DFT results

Crystal & Symmetry & Case & experimental value & Functional & Remark & Mean electron mass [m_e] \\
\hline
GaAl$_{2}$N$_{3}$ & No. 6 & under uniaxial strain of -0.5% in the [010] direction & - & PBE & - & 0.26 \\
HfGe$_{2}$Si$_{3}$N$_{8}$ & No. 5 & -2% isotropic strain within the (001) plane & - & PBEsol & - & 0.45 \\
MgZnTe2 & P-4m2 & +1.6% biaxial strain in the (110) plane & - & SCAN & - & 0.14 \\
SnSi3C4 & P-43m & -1% biaxial strain in the (111) plane & - & PBE & - & 0.56 \\
Sr$_{2}$ZrTiO$_{6}$ & No. 124 & - & - & RPBE+U & - & 0.81 \\
Ba$_{2}$CaWO$_{6}$ & No. 87 & (110) plane strained biaxially by +2.4%, remaining dimensions unchanged & - & GLLB-SC & doubtful & 1.30 \\
GaVC2 & R3m & on the lattice of AlVC2 & - & PBEsol & doubtful: the result may have an error that comes from the set-up or the analysis & 0.61 \\
CuPt-ordered InAlP$_{2}$ & No. 160 & (0001) plane strained biaxially by -3.6%, remaining dimensions unchanged & - & PBEsol & - & 0.31 \\
InPNi$_{2}$O$_{6}$ & No. 146 & - & - & PBEsol & doubtful & 0.34 \\
SiH & P-3m1 & -1% biaxial strain in the (0001) plane & - & rev-vdW-DF2 & - & 0.31 \\
In3GaP4 & P-43m & - & - & PBE & - & 0.05 \\
LaLuTaNbO$_{8}$ & No. 3 & +2% isotropic strain within the (010) plane & - & r2SCAN & doubtful & 2.98 \\
Ge$_{9}$Si$_{5}$ & No. 160 & - & - & RPBE & - & 0.26 \\
HfZr$_{3}$O$_{8}$ & No. 25 & - & - & PBEsol & - & 0.78 \\
WMoSeTe3 & P3m1 & - & - & LDA & doubtful & 0.85 \\
3R-MoS$_{2}$ & No. 160 & (0001) plane strained biaxially by +1%, remaining dimensions unchanged & MoS2 (P63/mmc): electron mass = 0.85 m_e (approximate, electron-doped surface layer, density of order 1e13 cm-2, ARPES) & non-SCC DFTB+LJ (tight binding) & - & 0.85 \\
TlGaTi$_{2}$S$_{6}$ & No. 25 & -0.8% isotropic strain within the (001) plane & - & PBEsol & doubtful: the gap is so narrow that the bands may be inverted & 0.74 \\
MgSn$_{2}$O$_{5}$ & No. 63 & under uniaxial strain of +2% in the [010] direction & - & PBE & - & 0.26 \\
Pb$_{2}$ZnBr$_{6}$ & No. 139 & - & - & rVV10 & - & 0.30 \\
MgHfSi2O7 & C2 & +1.2% biaxial strain in the (010) plane & - & r2SCAN+D3(BJ)-ATM & - & 0.66 \\
CdMnSeTe & No. 160 & under uniaxial strain of +1% in the [0001] direction & - & PBE+U & not the ground state & 0.08 \\
Ba$_{2}$SrTi$_{3}$O$_{9}$ & No. 65 & under 10 GPa & - & PBEsol & - & 0.53 \\
orthorhombic SiSe$_{2}$ & - & - & - & RPBE & - & 0.60 \\
cubic BaSnO$_{3}$ & No. 221 & under uniaxial strain of -0.5% in the [001] direction & BaSnO3 (cubic perovskite, Pm-3m): electron mass = 0.19 m_e (doped, film, 300 K, FTIR free carrier absorption with Hall carrier concentration) & PBE+SOC & - & 0.12 \\